PET-OMat-S (machine-learned potential) predicts that Co₃Mn (P4/mmm) has a lowest ω_opt(Γ) (< 0 if imaginary) of 190.2 cm^-1.
MACE-MPA-0 (machine-learned potential) gives Lu₄O₄Se₄Ti (C2/m) a lowest ω_opt(Γ) (< 0 if imaginary) of 59.17 cm^-1.
SevenNet-l3i5+D3(BJ) (machine-learned potential) predicts that AlGaIn₂O₆ (Cm) has a lowest ω_opt(Γ) (< 0 if imaginary) of 43.63 cm^-1.
GFN1-xTB (tight binding) predicts that AlAs₃Ga₃Sb (Pm) has a lowest ω_opt(Γ) (< 0 if imaginary) of 14.59 cm^-1.
ADP (force field) predicts that hcp Nb (P63/mmc) (remark: doubtful: it relaxed to a cell whose proportions differ from the given one's by over 8%) has a lowest ω_opt(Γ) (< 0 if imaginary) of 16.62 cm^-1.
SevenNet-0 (machine-learned potential) predicts that O₂Sc₂Te (I4/mmm) has a lowest ω_opt(Γ) (< 0 if imaginary) of 43.98 cm^-1.
GFN1-xTB (tight binding) gives AlAs₂Ga₂P (P3m1) a lowest ω_opt(Γ) (< 0 if imaginary) of 45.73 cm^-1.
PET-OMAD-S (machine-learned potential) predicts that Ag₃Sn₂Zn₃ (Pmm2) has a lowest ω_opt(Γ) (< 0 if imaginary) of 22.45 cm^-1.
DFT (PBEsol) predicts that beta-Si3N4 (P63/m) (-0.8% biaxial strain in the (0001) plane) has a lowest ω_opt(Γ) (< 0 if imaginary) of 168.3 cm^-1 and a mean electronic dielectric constant ε_∞ of 4.303. In experiments on unstrained Si3N4 (P63/m), the electronic permittivity is 4.
MACE-MPA-0 (machine-learned potential) predicts that Mg2PCl (R3m) (+2.4% biaxial strain in the (0001) plane, other dimensions held) has a lowest ω_opt(Γ) (< 0 if imaginary) of 66.95 cm^-1.
PET-OMat-S (machine-learned potential) predicts that AsHg₂I (P3m1) has a lowest ω_opt(Γ) (< 0 if imaginary) of 27.69 cm^-1.
SevenNet-l3i5 (machine-learned potential) predicts that BiKO₆Zr₂ (Amm2) has a lowest ω_opt(Γ) (< 0 if imaginary) of -27.62 cm^-1.
r2SCAN meta-GGA gives Ga₂InSb₃ (I4̄m2) a lowest ω_opt(Γ) (< 0 if imaginary) of 48.55 cm^-1.
DFT-LDA predicts that GeS (R3m) (-2% (0001) biaxial strain) has a lowest ω_opt(Γ) (< 0 if imaginary) of 123.0 cm^-1.
PET-OMat-S (machine-learned potential) gives wurtzite GeSi (P6₃mc) a lowest ω_opt(Γ) (< 0 if imaginary) of 71.72 cm^-1.
PET-OMat-S (machine-learned potential) predicts that MnO₃Pt (R3c) has a lowest ω_opt(Γ) (< 0 if imaginary) of 138.9 cm^-1.
rVV10 gives Ge2In2O5 (P-3m1) a lowest ω_opt(Γ) (< 0 if imaginary) of -183.5 cm^-1.
DFT (PBEsol) gives MgTe₂Zn (P3m1) a lowest ω_opt(Γ) (< 0 if imaginary) of 46.73 cm^-1.
PET-OMat-S (machine-learned potential) predicts that AgCoF₆K₂ (Fm3̄m) has a lowest ω_opt(Γ) (< 0 if imaginary) of -59.34 cm^-1.
PET-MAD-S 1.6 (machine-learned potential) gives HfWO5 (Pmma) (at 10 GPa) a lowest ω_opt(Γ) (< 0 if imaginary) of -211.9 cm^-1.
SevenNet-0+D3(BJ) (machine-learned potential) predicts that RbKBi2O4 (C2) has a lowest ω_opt(Γ) (< 0 if imaginary) of 60.11 cm^-1.
MACE-MPA-0 (machine-learned potential) predicts that Li2Sr2Mg2O5 (P-3m1) has a lowest ω_opt(Γ) (< 0 if imaginary) of 93.72 cm^-1.
Stillinger-Weber (force field) predicts that CdHgTe₃Zn (Imm2) has a lowest ω_opt(Γ) (< 0 if imaginary) of 48.47 cm^-1.
SevenNet-l3i5+D3(BJ) (machine-learned potential) gives wurtzite AlAs a lowest ω_opt(Γ) (< 0 if imaginary) of 72.55 cm^-1.